DFT results

Calculations on Al2Ga2P2AsSb in Pmm2 with vdW-DF3-opt1 yield a theoretical E_gap of 0.44 eV.
Calculations on CaInN in P4/nmm, no. 129 with DFT-r2SCAN yield a theoretical E_gap of 0.00 eV.
With DD-PBE0+SOC, we obtain for digallium pentatelluride (Ga2Te5) in I4/m, no. 87 (+3.6% shear strain between [001] and [110]) a theoretical E_gap of 1.32 eV. When Ga2Te5 (I4/m) is measured, the smallest direct gap is 1.36 eV (film, optical absorption corrected for scattering).
Calculations on CsKBr2 in R-3m (at 1 GPa) with DFT-HSE06 yield a theoretical E_gap of 5.58 eV.
With B3LYP, we obtain for CuMn2InS4 in I-42m, no. 121 (on the lattice of CuMn2InSe4) a theoretical E_gap of 2.21 eV.
Calculations on Hg2Mg2Se3Te in P-4m2, no. 115 (+1.6% biaxial strain in the (100) plane, other dimensions held) with r2SCANh yield a theoretical E_gap of 0.96 eV.
Calculations on CePdSb in P63/mmc, no. 194 with HISS yield a theoretical E_gap of 0.00 eV.
With DFT-HSE06, we obtain for double perovskite Sr2AlTaO6 in Fm-3m a theoretical E_gap of 5.27 eV.
With DFT-HSE06, we obtain for Zr2Ag3 in P4/nmm (+1% biaxial strain in the (100) plane) a theoretical E_gap of 0.00 eV.
Calculations on Co2Sn3 in P-3m1 (on the lattice of Co2In3) with DFT-HSE06 yield a theoretical E_gap of 0.00 eV.
With AM05, we obtain for MgZnO2 in R3m (at 4 GPa) a theoretical E_gap of 1.77 eV. In experiments on Mg0.5Zn0.5O (alloy), the band gap is 4.5 eV (film).
Calculations on B1 cadmium monosulfide (+2% biaxial strain in the (111) plane) with SCAN0 yield a theoretical E_gap of 2.10 eV. Experiment gives unstrained CdS (P63mc) a band gap of 2.4 eV (bulk).
Calculations on MgPtTe in F-43m with DFT-HSE06 yield a theoretical E_gap of 0.00 eV.
With HSE12, we obtain for Ti4GaC2Se in P-6m2, no. 187 a theoretical E_gap of 0.00 eV.
Calculations on CsNbCl6 in R-3 (at 2 GPa) with DFT-HSE06 yield a theoretical E_gap of 3.41 eV.
With DFT-HSE06, we obtain for IrPd3 in Pm-3m a theoretical E_gap of 0.00 eV.
With DFT-HSE06, we obtain for Mo4InB2P in P-6m2, no. 187 a theoretical E_gap of 0.00 eV.
With DFT-HSE06, we obtain for Zn5Ag in P4/mmm, no. 123 a theoretical E_gap of 0.00 eV.
With DFT-HSE06, we obtain for BaSr3Al8 in P3m1 (on the lattice of BaCa3Al8) a theoretical E_gap of 0.00 eV.
With DFT-r2SCAN, we obtain for Ir6Zn3Al2Ga in Immm, no. 71 a theoretical E_gap of 0.00 eV.
Calculations on LuScCu2O2S2 in P4mm, no. 99 with PBEsol+U+D3(BJ)-ATM yield a theoretical E_gap of 2.01 eV.
With HSE06+D3(BJ), we obtain for NbSnS2Se2 in P-3m1, no. 164 (+2.4% biaxial strain in the (0001) plane) a theoretical E_gap of 0.00 eV.
With DFT-r2SCAN, we obtain for Ga2CrN3 in C2/m, no. 12 a theoretical E_gap of 1.19 eV.
With GW (G₀W₀@HSE06), we obtain for bismuth orthoniobate (BiNbO4) in P2/c, no. 13 a theoretical E_gap of 3.61 eV. Experiment gives BiNbO4 (phase not stated) a band gap of 2.6 eV.
With MVS, we obtain for Rb3RhH6 in Fm-3m, no. 225 (-2.4% uniaxial strain along [110]) a theoretical E_gap of 3.36 eV.
With PBEsol+D3(BJ), we obtain for BaLuO6I in P312, no. 149 (+3% biaxial strain in the (0001) plane) a theoretical E_gap of 1.59 eV.
With DFT-PBEsol, we obtain for Na2CdZn3AlGaSe8 in P1, no. 1 (on the lattice of Na2CdZn3AlGaS8) a theoretical E_gap of 1.55 eV.
With DFT-HSE06, we obtain for AgGaI4 in I-4, no. 82 a theoretical E_gap of 3.45 eV.
Calculations on Ti4CuAg in P4/mmm, no. 123 with DFT-HSE06 yield a theoretical E_gap of 0.00 eV.
With DFT-r2SCAN, we obtain for Ag2Ga2TeSe3 in C2, no. 5 a theoretical E_gap of 0.80 eV.
Calculations on ordered Si0.25Ge0.75O2 in P-4, no. 81 (+2.4% biaxial strain in the (001) plane, other dimensions held) with DFT-PBEsol yield a theoretical E_gap of 4.05 eV.
With DFT-PBEsol, we obtain for Cu2MnSiSe4 in Fmm2, no. 42 a theoretical E_gap of 0.44 eV.